DFT results

DFT (PBE) predicts that Bi4AsO4Br (C2/m) (biaxially strained by -2% in the (001) plane) has a strain energy of 6.663 meV/atom and a direction-averaged in-plane stress σ_ip (positive for tension) of -2.543 GPa. GFN1-xTB (tight binding) gives fluorite-type CoSi2 (Fm-3m) (-2% uniaxial strain along [111]) a lowest ω_opt(Γ) (< 0 if imaginary) of 312.8 cm-1. GW (G₀W₀@LDA) predicts that cubic KNbO3 (biaxially strained by +2% in the (001) plane) has a calculated smallest direct gap of 3.179 eV. DFT (PBE) predicts that LiCd5O3F5 (R3m) has an electron effective mass m* of 0.26 m_e. DFT (PBE) gives SnMgO2 (Pm) a V/N of 17.1 A^3/atom. DFT (r2SCAN) predicts that FeSbO4 (F222) ((100) plane strained biaxially by +2.4%, remaining dimensions unchanged) has a magnetic moment per atom of 0.00 μ_B/atom. DFT (PBEsol) predicts that hexagonal close-packed Y has a V/N of 31.3 A^3/atom. Experiment gives it a volume of 33.79 Å³/atom (diffraction). PBE+D3(BJ) gives HfSSe (P2/m) (+0.75% biaxial strain in the (100) plane) a strain energy of 0.910 meV/atom and a direction-averaged in-plane stress σ_ip (positive for tension) of 1.128 GPa. HSE06@PBE predicts that HfZr3Se8 (P-43m) (under 0.5 GPa) has a calculated band gap of 1.52 eV. DFT (LDA) gives WMoO6 (P4/mmm) a formation enthalpy of -2.38 eV per atom. DFT (PBE) predicts that Ti2CoCu (P4/mmm) (remark: doubtful: it includes the strain energy of another functional's geometry) has a formation enthalpy of -0.19 eV per atom. EAM (force field) gives Fe3PtCo4 (P4/mmm) an elastic stiffness coefficient c44 of 133.9 GPa and a Hill-averaged Poisson ratio of 0.341.